Formula, Symmetry, Method, Result, observed
BaNi3 intermetallic, "R-3m, #166", TPSS, density of states within about 0.2 eV of the Fermi level 0.902 states/eV per atom; mean Fermi velocity 2.864 10⁵ m/s, -
MnRh, Pm-3m, BEEF-vdW, volume 14 Å³ per atom, volume 14.20 Å³/atom (diffraction)
Ru2SiGe, P21, SevenNet-0 (machine-learned potential), bulk modulus 95 GPa, -
lanthanum aluminum telluride (La2AlTe), "R-3m, #166", DFT (r2SCAN), volume 34 Å³ per atom, -